{"formula": "černýite (Cu2CdSnS4)", "case": "-0.5% uniaxial strain along [110]", "xc": "HSE06 hybrid DFT", "calculated smallest direct gap [eV]": 1.252, "energy relative to the unstrained cell [meV/atom]": 0.151, "uniaxial stress, positive in tension [GPa]": -0.385, "experiment": "unstrained Cu2CdSnS4 (tetragonal, I-42m): band gap 1.4 eV"}
{"formula": "tetragonal SO3", "sg": "P-421c", "case": "at 3 GPa", "xc": "HSE06+D3(BJ)", "calculated smallest direct gap [eV]": 7.694}
{"formula": "monoclinic C22H14N2", "sg": "P21/c", "case": "at 3 GPa", "xc": "HISS", "calculated smallest direct gap [eV]": 2.830}
{"formula": "cubic AlN", "sg": "Fm-3m", "case": "-3% uniaxial strain along [110]", "xc": "HSE12", "calculated smallest direct gap [eV]": 8.121, "hole mass (harmonic mean over directions) [m_e]": 0.555, "energy relative to the unstrained cell [meV/atom]": 15.13, "uniaxial stress, positive in tension [GPa]": -20.39, "experiment": "AlN (F-43m): smallest direct gap 5.93 eV (film, spectroscopic ellipsometry)"}
{"formula": "Ag2Se", "sg": "Cmcm", "xc": "HSE06 hybrid DFT", "calculated smallest direct gap [eV]": 1.467, "shear modulus (Hill average) [GPa]": 7.40, "Young's modulus (Hill average) [GPa]": 19.91, "Poisson's ratio (Hill average)": 0.346, "longitudinal speed of sound in a polycrystal [km/s]": 2.170, "transverse speed of sound in a polycrystal [km/s]": 1.054, "experiment": "Ag2Se (P212121): band gap 0.2 eV (polycrystal)"}
{"formula": "trigonal Hg3Zn3S4Se2", "sg": "P3m1", "case": "+0.75% uniaxial strain along [11-20]", "xc": "HSE06 hybrid DFT", "calculated smallest direct gap [eV]": 0.711, "energy relative to the unstrained cell [meV/atom]": 0.218, "uniaxial stress, positive in tension [GPa]": 0.447}
{"formula": "cubic CO2", "sg": "Pa-3", "case": "at 6 GPa", "xc": "GW (G₀W₀@PBE)", "calculated smallest direct gap [eV]": 10.68}
{"formula": "monoclinic CaPb3Ge2O8", "sg": "C2", "case": "+1% uniaxial strain along [010], other dimensions held", "xc": "DD-r2SCANH", "calculated smallest direct gap [eV]": 4.906}
{"formula": "tetragonal Cs2MgBr2Cl2", "sg": "I4/mmm", "xc": "DFT (PBEsol)", "calculated smallest direct gap [eV]": 4.346}
{"formula": "monoclinic Ag2CdSiS2Se2", "sg": "C2", "case": "+1.6% biaxial strain in the (001) plane", "xc": "r2SCAN meta-GGA", "calculated smallest direct gap [eV]": 1.188}
{"formula": "trigonal B3Sb2As", "sg": "P3m1", "xc": "HSE12", "calculated smallest direct gap [eV]": 2.026, "hole mass (harmonic mean over directions) [m_e]": 0.213}
{"formula": "rhombohedral AlGa3P2As2", "sg": "R3m", "xc": "DFT-LDA", "calculated smallest direct gap [eV]": 1.155}
{"formula": "LaCdPS", "sg": "R-3m", "case": "on the lattice of LaZnPS", "xc": "DFT (PBEsol)", "calculated smallest direct gap [eV]": 1.148}
{"formula": "tetragonal LaLuV2O8", "sg": "I-4m2", "case": "-0.8% biaxial strain in the (100) plane", "xc": "DFT (PBEsol)", "calculated smallest direct gap [eV]": 2.964}
{"formula": "monoclinic InAlS2", "sg": "C2/c", "xc": "vdW-DF-C09", "remark": "doubtful: the gap is so narrow that the bands may be crossed or inverted", "calculated smallest direct gap [eV]": 0.198}
{"formula": "rhombohedral In6WO12", "sg": "R-3", "case": "+0.75% biaxial strain in the (11-20) plane", "xc": "HSE06 hybrid DFT", "calculated smallest direct gap [eV]": 3.720, "energy relative to the unstrained cell [meV/atom]": 0.993, "mean in-plane stress, positive in tension [GPa]": 1.981}
{"formula": "monoclinic HfSnPt2S8", "sg": "P2/m", "xc": "HSE06 hybrid DFT", "calculated smallest direct gap [eV]": 1.413}
{"formula": "triclinic PbHgZn2Te2Se2", "sg": "P1", "xc": "DD-RSH-CAM", "calculated smallest direct gap [eV]": 2.117}
{"formula": "monoclinic SrYF5", "sg": "C2/c", "xc": "LDA (VWN)", "calculated smallest direct gap [eV]": 6.964}
{"formula": "triclinic C16H22O8", "sg": "P-1", "xc": "GAM", "calculated smallest direct gap [eV]": 2.724}
{"formula": "monoclinic Ta4SeS11", "sg": "Pm", "xc": "HSE06+D3(BJ)", "calculated smallest direct gap [eV]": 0.711}
{"formula": "Mg3SnSe2Te2", "sg": "R3m", "case": "-2.4% biaxial strain in the (11-20) plane", "xc": "HSE06 hybrid DFT", "calculated smallest direct gap [eV]": 1.620}
{"formula": "rhombohedral Al7P2AsSb4", "sg": "R3m", "xc": "DFT-LDA", "calculated smallest direct gap [eV]": 0.294}
{"formula": "monoclinic Hg2Cd3Se3Te2", "sg": "Cm", "xc": "TM", "remark": "doubtful: the gap is so narrow that the bands may be crossed or inverted", "calculated smallest direct gap [eV]": 0.061}
{"formula": "triclinic C3H5NTe2", "sg": "P-1", "case": "at 1 GPa", "xc": "GW (G₀W₀@HSE06)", "calculated smallest direct gap [eV]": 3.828}
{"formula": "LiZrIrSn", "sg": "F-43m", "xc": "HSE06 hybrid DFT", "calculated smallest direct gap [eV]": 2.671, "hole mass (harmonic mean over directions) [m_e]": 0.595, "shear modulus (Hill average) [GPa]": 85.92, "Young's modulus (Hill average) [GPa]": 217.7, "elastic constant C11 [GPa]": 233.5, "elastic constant C12 [GPa]": 116.5}
{"formula": "defect chalcopyrite HgGa2Se4", "sg": "I-4", "case": "+1% uniaxial strain along [001]", "xc": "AM05", "calculated smallest direct gap [eV]": 0.977, "experiment": "unstrained HgGa2Se4 (thiogallate, I-4): smallest direct gap 1.95 eV (300 K, optical)"}
{"formula": "rhombohedral RbAuF6", "sg": "R-3", "case": "+0.5% biaxial strain in the (0001) plane", "xc": "rSCAN", "calculated smallest direct gap [eV]": 2.851}
{"formula": "trigonal WMo2S2Se2Te2", "sg": "P3m1", "case": "-3% biaxial strain in the (0001) plane", "xc": "DFT (PBEsol)", "remark": "doubtful: the gap is so narrow that the bands may be crossed or inverted", "calculated smallest direct gap [eV]": 0.727}
{"formula": "rhombohedral SnS2", "sg": "R-3m", "xc": "vdW-DF3-opt1", "calculated smallest direct gap [eV]": 1.540, "experiment": "SnS2 (CdI2 type (C6), P-3m1): smallest direct gap 2.88 eV (direct transition, optical absorption)"}
{"formula": "monoclinic Cs2Sr2STe2", "sg": "C2/m", "xc": "HSE06 hybrid DFT", "calculated smallest direct gap [eV]": 3.369, "hole mass (harmonic mean over directions) [m_e]": 2.423}
{"formula": "orthorhombic CSe2", "sg": "Pnma", "xc": "mBJ", "calculated smallest direct gap [eV]": 2.655}